Computed values

OFR2 gives fluorite-type platinum dialuminide (-2.4% [001] uniaxial strain) a cell volume per atom of 16.9 Å³ per atom. As measured, unstrained PtAl2 (Fm-3m) has a volume of 17.20 Å³/atom (diffraction).
HSE06+D3 predicts that ZrSSe [P21/m] (+0.75% biaxial strain in the (100) plane) has a unit-cell edge length a of 6.182 Å, a lattice parameter b of 3.749 Å, a unit cell dimension c of 6.480 Å, a crystallographic density Dx of 4.474 g/cm^3, an average nearest-neighbor distance of 2.597 Å and a shortest bond length from Se to its first coordination sphere of 2.684 Å.
DFT (PBEsol) gives Mg4Zn3HgAs4 [P1] a cell volume per atom of 20.6 Å³ per atom.
DFT (PBEsol) gives Cu2AgFrSe2 [C2/m] (ε_biax = +1% in the (010) plane) a static relative permittivity of 7.5.
MGGAC predicts that In2S3 (indium sulphide) [C2/m] (ε_biax = +2% in the (001) plane) has a calculated smallest valence-to-conduction band gap at the same k-point of 1.864 eV. In the lab, unstrained In2S3 (β, I41/amd) shows a smallest direct gap of 2.03 eV (300 K, optical).
HSE06 hybrid DFT predicts that Ga3Co3Mn3NbTa2 [Imm2] has a cell volume per atom of 12.7 Å³ per atom.
r2SCAN meta-GGA gives PtCrS2 [R-3m] (remark: doubtful: it relaxed to a cell whose proportions differ from the given one's by over 8%) a lowest zone-center optical phonon frequency (negative if imaginary) of 110.2 cm⁻¹.
v2-sregTM gives SnCo2Sc [Fm-3m] a mean density of states in a window of roughly ±0.2 eV centred on EF of 0.357 states/eV per atom, a mean Fermi velocity ⟨vF⟩ of 4.557 10⁵ m/s, a near-EF spin polarization of 71.93 % and a maximum local spin moment of 0.723 μ_B. Experiment gives SnCo2Sc (Fm-3m) an ordered moment of 0.55 μB (for Co, magnetization at 5 K).